Computed values

formula  symmetry  system  theory  remark  result  experiment
Sr$_2$Cr$_2$OTe$_2$F$_2$  I4/mmm, #139  at 12 GPa  PBEsol+U  -  average DOS within approximately ±0.2 eV of the Fermi level 0.189 states/eV per atom; spin polarization ratio near the Fermi energy 100 %; maximum spin magnetic moment on a single atom 3.830 μB  -
TiP$_2$O$_6$F$_2$  P-3, #147  -  LDA  -  bulk modulus K 44 GPa  -
RbBe2BO3F2  R32  -  HSE06@PBE  -  calculated lowest direct band-gap energy E$_{dir}$ 7.929 eV  optical gap = 7.75 eV (UV absorption edge)
La$_3$YO (lanthanum yttrium oxide)  Pm-3m, #221  at 2 GPa  PBEsol  -  mean atomic volume 25.6 A^3/atom  -
Al$_3$P$_2$Sb  P3m1, #156  -  r2SCAN0  -  calculated lowest direct band-gap energy E$_{dir}$ 2.424 eV  -
Ca$_2$Co$_3$Au intermetallic  R-3m, #166  +1% biaxial strain in the (10-10) plane  PBEsol  -  average DOS within approximately ±0.2 eV of the Fermi level 0.819 states/eV per atom; spin polarization ratio near the Fermi energy -56.39 %; maximum spin magnetic moment on a single atom 1.428 μB; E$_{strained}$ − E$_{unstrained}$ 1.631 meV atom⁻¹; ⟨σ$_∥$⟩ (tension positive) 1.613 GPa  -
Ni$_6$In$_2$C (nickel indium carbide)  Fm-3m, #225  -  PET-OMat-S (machine-learned potential)  -  mean atomic volume 12.1 A^3/atom  -
Ag$_2$Sb (silver antimonide)  C2/c, #15  -  r2SCAN  -  average DOS within approximately ±0.2 eV of the Fermi level 0.422 states/eV per atom; isotropic shear modulus μ (Hill approximation) 5.78 GPa; isotropic Young's modulus in the Voigt–Reuss–Hill (VRH) scheme 16.90 GPa; Poisson's ratio ν$_H$ in the Hill approximation 0.462; isotropic aggregate V$_P$ 3.010 km/s; polycrystalline transverse sound velocity 0.799 km/s  -
Sc$_2$NiTl intermetallic  P4/mmm, #123  -  r2SCAN  -  average DOS within approximately ±0.2 eV of the Fermi level 0.544 states/eV per atom; mean magnitude of the group velocity on the Fermi surface 5.148 10⁵ m/s  -
Ti$_4$CAs$_2$N  P-3m1, #164  -  r2SCAN  -  density 5.844 g/cm^3; average nearest-neighbor distance 2.265 Å; cell length a 3.201 Å; unit cell dimension c 11.76 Å; As-site bond length averaged over the 12 nearest neighbours 2.902 Å  -
W$_2$Re$_2$S$_7$Se  P3m1, #156  -  LDA  -  average DOS within approximately ±0.4 eV of the Fermi level 0.490 states/eV per atom  -
Cu3Au-type NbIr$_3$  -  -  r2SCAN  -  cell length a 3.899 Å; density 18.75 g/cm^3; average nearest-neighbor distance 2.757 Å; average distance between Ir and its 12 nearest neighbours 2.757 Å  a = 3.893 Å (diffraction), density = 18.8 g/cm³ (L12)
Ba$_2$Y$_2$Ag$_2$SeS$_5$  Cm, #8  -  DD-RSH-CAM  -  calculated band gap 2.42 eV  -
2H-NbSe2  P63/mmc  +4.5% shear strain between [1-100] and [0001]  r2SCAN+D3(BJ)  without LO-TO splitting  top zone-centre optical mode 301 cm⁻¹  -
FrYTe2  P63/mmc  -  r2SCAN  -  formation enthalpy -1.64 eV atom⁻¹  -
β-HgS  F-43m  +1% biaxial strain in the (001) plane  PET-OMAD-S+D3(BJ) (machine-learned potential)  -  frequency of the lowest Γ-point optical mode (negative values denote imaginary frequencies) 175.6 cm⁻¹  -
wurtzite CdSe  -  +1% biaxial strain in the (10-10) plane  r2SCAN  -  unit cell dimension c 7.155 Å; density 5.445 g/cm^3; average nearest-neighbor distance 2.661 Å; minimum distance from Cd to its nearest neighbors 2.661 Å; largest Cd–ligand distance in the first coordination shell 2.673 Å; strain component in the direction normal to (10-10) -1.125 %  unstrained CdSe (P63mc): density = 5.74 g/cm³ (300 K); unstrained CdSe (hexagonal, P63mc): a = 4.3, c = 7.02 Å (single crystal)
Na$_2$MoOBr$_5$  I4mm, #107  -  LDA  not the ground state  maximum spin magnetic moment on a single atom 0.844 μB  -
Na$_3$AgCl$_3$Br  Pm-3m, #221  -  HSE06+BSE  -  lowest direct exciton binding energy 1.266 eV; first bright exciton energy E$_X$ 4.409 eV; n(589 nm) with excitonic effects 1.855  -
CaFe2O4-type SrIn$_2$O$_4$  -  +2.4% uniaxial strain along [001], other dimensions held  DD-r2SCANH  -  calculated band gap 4.35 eV  unstrained SrIn2O4 (tunnel structure, Pnma): band gap = 3.6 eV
CuMo$_5$ intermetallic  Cmmm, #65  -  HSE06  -  mean atomic volume 15.0 A^3/atom  -
Be$_2$SiGeP$_3$Sb  P1, #1  -  PBEsol  doubtful: the gap is so narrow that the bands may be inverted  CBM effective mass 0.27 m0  -
HgCdZn$_6$Se$_8$ (mercury cadmium zinc selenide)  P-42m, #111  -  HSE06  -  calculated lowest direct band-gap energy E$_{dir}$ 1.801 eV  -
AgHg$_2$AlSe$_4$ (silver mercury aluminum selenide)  I-42m, #121  -  PET-OMAD-S (machine-learned potential)  -  isotropic shear modulus μ (Hill approximation) 15.95 GPa; isotropic Young's modulus in the Voigt–Reuss–Hill (VRH) scheme 43.56 GPa; elastic constant C$_{11}$ 68.10 GPa; elastic constant C$_{12}$ 48.74 GPa; elastic constant C$_{13}$ 47.65 GPa; elastic constant C$_{33}$ 63.33 GPa  -